Computed values

We ran PBE on AlCu<sub>2</sub>Ti [P4/mmm, #123] and found that its elastic modulus C<sub>13</sub> is 115.6 GPa, its elastic modulus C<sub>33</sub> is 136.0 GPa, its elastic modulus C<sub>44</sub> is 82.99 GPa, its isotropic Poisson ratio (VRH) is 0.326, its longitudinal sound speed in the polycrystalline material is 5.651 km/s and its v<sub>t</sub> (polycrystal) is 2.872 km/s.

We ran PBEsol on Cd<sub>5</sub>MgS<sub>6</sub> [P3m1, #156] (in the MgCd<sub>5</sub>Se<sub>6</sub> lattice) and found that its computed E<sub>g</sub> (direct) is 0.982 eV.

We ran SevenNet-l3i5 (machine-learned potential) on CuTi [P-6m2, #187] and found that its elastic modulus C<sub>11</sub> is 95.30 GPa, its elastic modulus C<sub>12</sub> is 118.2 GPa, its elastic modulus C<sub>13</sub> is 91.31 GPa, its elastic modulus C<sub>33</sub> is 162.0 GPa and its elastic modulus C<sub>44</sub> is 34.66 GPa.

Experimentally, unstrained BaS (Fm-3m) has a volume of 32.58 Å³/atom (diffraction). We ran PET-MAD-S 1.6 (machine-learned potential) on rock-salt BaS (uniaxial [001] strain of -1%) and found that its average volume per atom is 32.8 A^3/atom.

Experiment gives unstrained BN (hexagonal, P63/mmc) a band gap of 5.8 eV (direct). When hexagonal BN (uniaxial [11-20] strain of -1%) is calculated with GFN1-xTB (tight binding), the computed bandgap energy is 3.38 eV.

We ran LDA on SnSi<sub>2</sub>Ge<sub>3</sub> [Imm2, #44] and found that its Voigt–Reuss–Hill shear modulus is 49.11 GPa and its Hill-averaged Young's modulus is 120.6 GPa.

When Al<sub>2</sub>GaAs<sub>3</sub> [Imm2, #44] is calculated with LDA (remark: doubtful), the average electron effective mass is 0.32 m0.

When 1T-NiTe<sub>2</sub> [P-3m1, #164] is calculated with WC, the density of states within about 0.2 eV of the Fermi energy is 0.540 states/eV per atom and the average Fermi velocity is 5.932 10⁵ m/s.

We ran PBE on NbMoN2 [P-3m1] (+1% uniaxial strain along [0001]) and found that its density of states within about 0.2 eV of the Fermi energy is 0.410 states/eV per atom, its strain energy E<sub>s</sub> is 2.119 meV atom⁻¹ and its uniaxial stress (+ tensile, − compressive) is 6.727 GPa.

When MnCoLiO<sub>4</sub> [Imma, #74] is calculated with r²SCAN, the largest single-site spin moment (m<sub>max</sub>) is 2.940 Bohr magnetons.

Measurements on AlGaO3 (alloy, R-3c) find a band gap of 6.45 eV (film, XPS energy-loss onset). We ran r²SCAN on AlGaO<sub>3</sub> [R3c, #161] (-0.75% (0001) biaxial strain) and found that its computed bandgap energy is 4.79 eV.

Measurements on ZrC (Fm-3m) find a bulk modulus of 223 GPa (rock salt, single crystal, from measured single-crystal elastic constants). When rock-salt ZrC [Fm-3m] is calculated with MACE-MPA-0 (machine-learned potential), the compression modulus is 277 GPa.

We ran rev-vdW-DF2 on LiAsO<sub>2</sub> [P4mm, #99] and found that its average electron effective mass is 0.49 m0.

When CoBa<sub>2</sub>HgO<sub>4</sub> [P4/mmm, #123] (uniaxial [100] strain of +1.5%) is calculated with PET-OMat-S (machine-learned potential), the average volume per atom is 19.4 A^3/atom.

When RuScGe [P-62m, #189] (-2.4% (0001) biaxial strain) is calculated with LDA (remark: doubtful), the density of states within about 0.2 eV of the Fermi energy is 0.403 states/eV per atom and the strain energy E<sub>s</sub> is 14.25 meV atom⁻¹.

When KBe2BO3F2 [R32] (at 5 GPa) is calculated with PBEsol (remark: without LO-TO splitting), the top zone-centre optical mode is 1304 cm-1.